Calculations on FeMnNi3Pd3 [Amm2, #38] (-1.5% biaxial strain in the (001) plane) with RPBE yield a density of states within about 0.2 eV of the Fermi level of 0.703 states/eV per atom, a spin polarisation near the Fermi level of -50.56 %, a largest spin moment on one atom of 3.727 μB, an energy relative to the unstrained cell of 4.212 meV/atom and a mean in-plane stress, positive in tension of -3.278 GPa.
Calculations on Nb2SSeTe2 [P3m1, #156] with LAK yield a density of states within about 0.2 eV of the Fermi level of 1.080 states/eV per atom.
Calculations on AgAlCu2 [R3m, #160] with optB88-vdW yield a density of states within about 0.2 eV of the Fermi level of 0.275 states/eV per atom.
With PBEsol, we obtain for a 2D sheet of SSe3Ti2 (+1.5% uniaxial strain in its plane, at right angles to a shortest lattice vector) (remark: doubtful) a density of states within about 0.2 eV of the Fermi level of 0.224 states/eV per atom.
With PBEsol, we obtain for CHf2Mo2N [Cmmm, #65] a density of states within about 0.2 eV of the Fermi level of 0.599 states/eV per atom.
With LDA, we obtain for Bi2Rb [Fd-3m, #227] (remark: doubtful: the k-mesh, or the interpolation on it, may be too coarse) a density of states within about 0.2 eV of the Fermi level of 0.668 states/eV per atom.
With PBE, we obtain for PdNi2 [P63/mmc] a density of states within about 0.2 eV of the Fermi level of 2.035 states/eV per atom, a spin polarisation near the Fermi level of -77.65 % and a largest spin moment on one atom of 0.792 μB.
Calculations on a 2D sheet of Cl2YZr with r2SCAN yield a density of states within about 0.2 eV of the Fermi level of 0.770 states/eV per atom.
With revTPSS, we obtain for GeNi3Si3Ta [Pm, #6] (+1.5% biaxial strain in the (001) plane) a density of states within about 0.2 eV of the Fermi level of 0.424 states/eV per atom, an energy relative to the unstrained cell of 3.262 meV/atom and a mean in-plane stress, positive in tension of 3.308 GPa.
Calculations on calcite-type vanadium borate with PBEsol yield a density of states within about 0.2 eV of the Fermi level of 0.413 states/eV per atom, a spin polarisation near the Fermi level of 100 % and a largest spin moment on one atom of 1.558 μB.
Calculations on CFeV [P3m1, #156] (at 2 GPa) with PBEsol yield a density of states within about 0.2 eV of the Fermi level of 1.029 states/eV per atom, a mean Fermi velocity of 2.232 10⁵ m/s, a spin polarisation near the Fermi level of -0.06 % and a largest spin moment on one atom of 0.714 μB.
Calculations on Al2Mg [P-3m1, #164] (on the lattice of CdAl2) with PBEsol (remark: doubtful) yield a density of states within about 0.2 eV of the Fermi level of 0.358 states/eV per atom.
With r2SCAN, we obtain for MnW [Pm-3m, #221] (remark: not the ground state) a density of states within about 0.2 eV of the Fermi level of 0.964 states/eV per atom, a mean Fermi velocity of 4.326 10⁵ m/s, a spin polarisation near the Fermi level of 60.29 % and a largest spin moment on one atom of 1.962 μB.
With PBEsol, we obtain for body-centered cubic vanadium a density of states within about 0.2 eV of the Fermi level of 1.706 states/eV per atom, a mean Fermi velocity of 4.094 10⁵ m/s, a shear modulus (Hill average) of 37.42 GPa, a Young's modulus (Hill average) of 105.6 GPa, an elastic constant C44 of 23.25 GPa and a transverse speed of sound in a polycrystal of 2.393 km/s. Measurements on it find a shear modulus of 46.4 GPa, a Young's modulus of 131 GPa (bcc, average modulus), a C44 of 43 GPa (bcc, single crystal, 300 K, adiabatic) and a transverse speed of sound of 2.79 km/s (by ultrasonic measurement, on a polycrystal).
Calculations on Au2TiMoO6 [P4/mmm] with revPBE (remark: doubtful) yield a density of states within about 0.2 eV of the Fermi level of 0.211 states/eV per atom.
Calculations on C3Si3SnTa [P3m1, #156] with r2SCAN+rVV10 yield a density of states within about 0.2 eV of the Fermi level of 0.479 states/eV per atom.
With PBE, we obtain for HfN5Nb2Ti2 [R3m, #160] (-2% uniaxial strain along [0001]) (remark: doubtful) a density of states within about 0.2 eV of the Fermi level of 0.400 states/eV per atom.
With PBE+D3(BJ), we obtain for AsAu4Sb [P4mm, #99] a density of states within about 0.2 eV of the Fermi level of 0.430 states/eV per atom.
Calculations on CrNbTe4 [Cmmm, #65] with PBEsol yield a density of states within about 0.2 eV of the Fermi level of 0.685 states/eV per atom and a spin polarisation near the Fermi level of 20.12 %.
Calculations on CuLi2Sb [Fm-3m] (on the lattice of NaLi2Sb) with PBEsol yield a density of states within about 0.2 eV of the Fermi level of 0.398 states/eV per atom, a mean Fermi velocity of 5.517 10⁵ m/s and a largest spin moment on one atom of 0.000 μB.
With PBEsol, we obtain for Mn2Te3Zn [P-3m1, #164] (-1% uniaxial strain along [0001]) a density of states within about 0.2 eV of the Fermi level of 0.505 states/eV per atom, a spin polarisation near the Fermi level of -2.22 % and a largest spin moment on one atom of 3.653 μB.
With vdW-DF-cx, we obtain for MoReSe4 [P-6m2, #187] a density of states within about 0.2 eV of the Fermi level of 0.630 states/eV per atom and a largest spin moment on one atom of 0.001 μB.
Calculations on GeNi2Si [Pmn21, #31] (-0.75% uniaxial strain along [001]) with PBEsol yield a density of states within about 0.2 eV of the Fermi level of 0.281 states/eV per atom, an energy relative to the unstrained cell of 0.223 meV/atom and a uniaxial stress, positive in tension of -0.913 GPa.
With AM05, we obtain for Ag4GaLa2Pb [R-3m, #166] (+1.8% shear strain between [1-100] and [0001]) a density of states within about 0.2 eV of the Fermi level of 0.271 states/eV per atom.
With r2SCAN, we obtain for Cl6NbZr [Fm-3m, #225] a density of states within about 0.2 eV of the Fermi level of 0.647 states/eV per atom.
Calculations on NbS6SbSr [P312, #149] with PBEsol (remark: doubtful) yield a density of states within about 0.2 eV of the Fermi level of 0.137 states/eV per atom.
Calculations on NbC [P63/mmc] with PBEsol yield a density of states within about 0.2 eV of the Fermi level of 0.476 states/eV per atom, a mean Fermi velocity of 4.457 10⁵ m/s, a shear modulus (Hill average) of 152.9 GPa, a Young's modulus (Hill average) of 390.3 GPa, an elastic constant C11 of 487.7 GPa and an elastic constant C12 of 147.6 GPa. As measured, NbC (Fm-3m) has a Young's modulus of 580 GPa. As measured, NbC (cubic, Fm-3m) has a shear modulus of 200 GPa (293 K).
With PBEsol, we obtain for WZrS4 [P-6m2] (remark: doubtful) a density of states within about 0.2 eV of the Fermi level of 0.177 states/eV per atom.
With PBEsol, we obtain for HfZrCu2Si4 [P4mm] a density of states within about 0.2 eV of the Fermi level of 0.395 states/eV per atom.
With PBE, we obtain for Pt3NiSi4 [Pm] (-1.5% biaxial strain in the (001) plane, other dimensions held) a density of states within about 0.2 eV of the Fermi level of 0.288 states/eV per atom, an energy relative to the unstrained cell of 8.487 meV/atom and a mean in-plane stress, positive in tension of -6.376 GPa.
With PBEsol, we obtain for Co3Cu3Al2 [Fmmm] a density of states within about 0.2 eV of the Fermi level of 0.891 states/eV per atom, a spin polarisation near the Fermi level of -67.40 % and a largest spin moment on one atom of 1.042 μB.
Calculations on rock-salt indium monoselenide with revTPSS yield a density of states within about 0.2 eV of the Fermi level of 0.480 states/eV per atom and a mean Fermi velocity of 8.735 10⁵ m/s.